titanium aluminum carbide (Ti₅AlC₂) (P-6m2, no. 187), lattice parameters set to Zr₅AlC₂ values by HSE12s => computed band gap 0.00 eV
ordered In₀.₄Ga₀.₄Al₀.₂As (R3m, no. 160) by CAM-B3LYP+SOC => computed band gap 2.84 eV
HfMoS3Te (P3m1), at 2 GPa by LDA => density of states within about 0.2 eV of the Fermi level 0.653 states/eV per atom
lead hafnium oxide (PbHfO₃) (R-3, no. 148) by r2SCAN => volume 17.4 Å³/atom [observed: PbHfO3 (Pbam): volume = 13.97 Å³/atom (diffraction)]
Mo₂NbSe₂Te₄ (P3m1, no. 156), under 4.5 GPa by HSE06 => computed band gap 0.00 eV
Co-Cu-Pd compound CoCuPd₈ (Cmmm, no. 65), under 3 GPa by GAM => density of states within about 0.2 eV of the Fermi level 1.506 states/eV per atom, spin polarisation near the Fermi level -65.72 %, largest spin moment on one atom 2.273 μB
B1 VC by PBEsol => bulk modulus 329 GPa
Ag₂BeGeS₄ (I-4, no. 82) by rSCAN (remark: doubtful: it includes the strain energy of another functional's geometry) => formation energy -0.55 eV/atom
ZrFe4Au (F-43m), -0.5% biaxial strain in the (001) plane by EAM (force field) => lowest optical phonon at the zone centre (negative if imaginary) 131.3 cm⁻¹
Ru₂LaSiAs (I4mm, no. 107), -1% biaxial strain parallel to (001) by MS-B86bl => volume 17.8 Å³/atom
indium nitride (InN) (F-43m, no. 216), +1.2% biaxial strain parallel to (001) by r2SCAN => volume 15.8 Å³/atom [observed: unstrained InN (P63mc): volume = 15.39 Å³/atom (diffraction)]
LuHTeSe (Pm, no. 6) by LDA (remark: doubtful: the gap is so narrow that the bands may be inverted) => hole mass (harmonic mean over directions) 0.265 m_e
CoAgTe4 (P2/m) by PBEsol => elastic Debye temperature 203.5 K
Sc₃GeSe₂ (Immm, no. 71), uniaxial ε_[100] = +3%, ε_⊥ = 0 by r2SCAN => mean distance to the nearest neighbour 2.720 Å, shortest distance from Se to its first shell of neighbours 2.737 Å, longest distance from Se to its first shell of neighbours 2.861 Å
chalcostibite CuSbS₂, uniaxially strained by -0.8% along [010] by PBEsol => volume 19.9 Å³/atom [observed: unstrained CuSbS2 (Pnma): volume = 20.70 Å³/atom (diffraction)]
barium yttrium oxide (Ba₂YO₄) (I4/mmm, no. 139) by AM05 => density of states within about 0.2 eV of the Fermi level 1.319 states/eV per atom
Sr-Mg-Rh compound SrMg₂Rh (R3m, no. 160) by SevenNet-l3i5 (machine-learned potential) => formation energy -0.31 eV/atom
Ni-In-Al compound Ni₃InAl₂ (P4/mmm, no. 123) by PBEsol => computed band gap 0.00 eV
Hf-Pt-Al compound Hf₂Pt₃Al (R-3m, no. 166) by PBEsol => resistivity times mean free path, ρλ (in the basal plane) 14.85 10⁻¹⁶ Ω m², resistivity times mean free path, ρλ (along c) 11.65 10⁻¹⁶ Ω m², Poisson's ratio (Hill average) 0.324, longitudinal speed of sound in a polycrystal 4.489 km/s, transverse speed of sound in a polycrystal 2.290 km/s, elastic Debye temperature 299.7 K
NbRuIrCo (Pmmm), at 4.5 GPa by PET-OMat-S (machine-learned potential) => volume 13.8 Å³/atom
titanium telluride (TiTe) (Pnma, no. 62) by MACE-MPA-0 (machine-learned potential) => volume 21.4 Å³/atom [observed: TiTe (P63/mmc): volume = 20.34 Å³/atom (diffraction)]
Na2ZnSnSe4 (I-42m) by r2SCAN (remark: doubtful) => mean electronic relative permittivity 4.987, long-wavelength refractive index (mean over directions) 2.233
Nb-Ru-Mo compound NbRu₂Mo₅ (I4/mmm, no. 139) by PBEsol => lowest optical phonon at the zone centre (negative if imaginary) -103.2 cm⁻¹
lead germanide (PbGe₅) (P6₃mc, no. 186) by PET-OMAD-S (machine-learned potential) => bulk modulus 53 GPa